With BEEF-vdW, we obtain for Sn2AsTe (space group R-3m) a volume of 29.1 Å^3/atom.

Measurements on Bi3O4Br (Pnna) find a volume of 19.23 Å³/atom (diffraction). Calculations on Bi3O4Br (space group P4/mmm) with DFT (PBEsol) yield a volume of 17.8 Å^3/atom.

Calculations on SrNiAuCd (space group R3m) (+4.5% equibiaxial strain in (11-20)) with DFT (r2SCAN) yield a volume of 24.6 Å^3/atom.

With r2SCAN-L, we obtain for Cd4S3Se (space group I4/mmm) a volume of 21.1 Å^3/atom.

Calculations on In4AlSb5 (space group R3m) with MACE-MPA-0 (machine-learned potential) yield a volume of 34.8 Å^3/atom.

Calculations on BaGa2Se2Te2 (space group Cccm) with vdW-DF3-opt1 yield a volume of 31.4 Å^3/atom.

With BEEF-vdW, we obtain for Hf2Zr2VMoNi2 (space group I4mm) (remark: doubtful) a volume of 17.5 Å^3/atom.

Calculations on AcHgO6I (space group P312) with SCAN+rVV10 yield a volume of 15.5 Å^3/atom.

Calculations on Au7Ge (space group Fm-3m) with DFT (PBEsol) yield a volume of 17.1 Å^3/atom.

With MACE-MPA-0 (machine-learned potential), we obtain for SrTiF6 (space group R-3m) (-0.75% equibiaxial strain in (0001)) a volume of 13.7 Å^3/atom.

Calculations on PtSe2I6 (space group P-1) with PET-OMat-S+D3(BJ) (machine-learned potential) yield a volume of 34.9 Å^3/atom.

With DFT (r2SCAN), we obtain for CsHF (space group C2/m) (under 1.5 GPa pressure) a volume of 20.7 Å^3/atom.